Computed values

GGA-PBEsol gives hunchunite (Au2Pb) (+3.6% (110) biaxial strain, out-of-plane dimension fixed) an energy relative to the unstrained cell of 34.71 meV/atom and a mean in-plane stress, positive in tension of 6.628 GPa.
WC predicts that Ba3O9PbTi2 in Cmmm has a formation energy of -2.9 eV/atom.
PET-OMat-S (machine-learned potential) predicts that Ag4Cd2InPd in R-3m (at p = 4.5 GPa) has a volume of 18 Å³/atom.
r2SCAN meta-GGA predicts that AuBrClNa in R3m has a volume of 29 Å³/atom.
DFT-LDA predicts that Al4In2N5Sb in P3m1 (-1% (0001) biaxial strain) has a density of states within about 0.4 eV of the Fermi level of 0.114 states/eV per atom, an energy relative to the unstrained cell of 2.947 meV/atom and a mean in-plane stress, positive in tension of -3.456 GPa.
GGA-PBE gives IrO4Rh in Cmmm (at p = 16 GPa) (remark: without LO-TO splitting) a highest zone-center phonon of 802 cm-1.
PBE+U predicts that SrLuNi4O7 in Cmc21 has a volume of 13 Å³/atom.
GGA-PBE predicts that Fe6Co6PtNi in P4mm (-1.5% uniaxial strain along [100]) has a magnetic moment of 2.0 μB/atom.
GGA-PBE gives As2OSi2 in Cmc2_1 a hole mass (harmonic mean over directions) of 0.611 m_e.
HSE06 hybrid DFT gives NbSbTe4 in Imma a theoretical band gap of 0.0 eV.
r2SCAN meta-GGA predicts that CdGeO4Zn in Imma (remark: doubtful: it includes the strain energy of another functional's geometry) has a formation energy of -1.6 eV/atom.
GGA-PBE gives Li4Mg2PbSn in R-3m (under uniaxial strain of +3% in the [0001] direction, other dimensions fixed) a mean distance to the nearest neighbour of 2.928 Å, a shortest distance from Li to its first shell of neighbours of 2.918 Å and a longest distance from Li to its first shell of neighbours of 3.052 Å.
SevenNet-l3i5 (machine-learned potential) predicts that CdMgTe3Zn in P3m1 has an elastic constant C44 of 12.04 GPa, a Poisson's ratio (Hill average) of 0.330, a longitudinal speed of sound in a polycrystal of 3.364 km/s, a transverse speed of sound in a polycrystal of 1.694 km/s and an elastic Debye temperature of 175.5 K.
PBEsol+D3(BJ) predicts that Ga4TeSe2S in P3m1 has a volume of 24 Å³/atom.
RPBE gives B2CoPt in I-4m2 (+0.5% (001) biaxial strain) a theoretical band gap of 0.0 eV.
PET-OMAD-S (machine-learned potential) predicts that AgZr2 in I4/mmm has a volume of 21 Å³/atom. As measured, it has a volume of 21.08 Å³/atom (diffraction).